Calculated properties

monoclinic RbAgZrS3 in P2_1/m by DFT-HSE06 => calculated VBM–CBM gap 1.62 eV
tetragonal CuCdAlTe3 in I-42d by DFT-HSE06 => calculated VBM–CBM gap 1.89 eV
PdCr2O6 in Pnnm by r2SCAN+U => calculated VBM–CBM gap 0.75 eV
orthorhombic SmAlO3 by PBE0 (remark: 4f levels left out) => calculated VBM–CBM gap 7.11 eV
tetragonal CaCu2O4 in I4_1/a by DFT-HSE06 => calculated VBM–CBM gap 2.29 eV
anorpiment (As2S3) by DFT-HSE06 => calculated VBM–CBM gap 2.62 eV [measured: As2S3 (monoclinic alpha (orpiment), P21/c): band gap 2.7 eV (optical absorption)]
Na2CdGe2S6 in Cc by DFT-HSE06 => calculated VBM–CBM gap 3.45 eV
orthorhombic In4SnTe7 in Pmn2_1 by G0W0 with spin-orbit coupling => calculated VBM–CBM gap 1.69 eV
tetragonal ordered Mg0.25Cd0.5Zn0.25Te in I-4 by DD-r2SCANH with spin-orbit coupling => calculated VBM–CBM gap 2.18 eV
BiAsTeSe2 in R3m by DFT-HSE06 => calculated VBM–CBM gap 0.69 eV
monoclinic (C2SF7)(AsF6) in P2_1/c by HSE06+D3 => calculated VBM–CBM gap 6.46 eV
spinel Fe2GeO4 by DFT-HSE06 => calculated VBM–CBM gap 1.71 eV [measured: optical gap 2.3 eV (spinel, single crystal, approximate, optical absorption edge)]
GdCrTeO6 in P-31c by r2SCAN+U => calculated VBM–CBM gap 3.22 eV
monoclinic Ca2Ni3O8 in C2/m by DD-r2SCANH => calculated VBM–CBM gap 2.40 eV
rhombohedral InAsTe3 in R3m by DFT-HSE06 => calculated VBM–CBM gap 1.00 eV
orthorhombic BaLaCuSe3 in Pnma by DFT-HSE06 => calculated VBM–CBM gap 1.94 eV